First-principles data

formula, symmetry, theory, average volume per atom [Å^3/atom], experiment
zincblende SnC, -, DFT (r2SCAN), 16.1, -
CsMgInAs₂, C2/m, DFT (PBEsol), 31.7, -
Bi₂SbAs₅Te₆, Pm, MACE-MPA-0 (machine-learned potential), 30.0, -
scheelite-type ScVO₄, -, DFT (r2SCAN), 10.4, ScVO4 (I41/amd): volume = 11.72 Å³/atom (diffraction)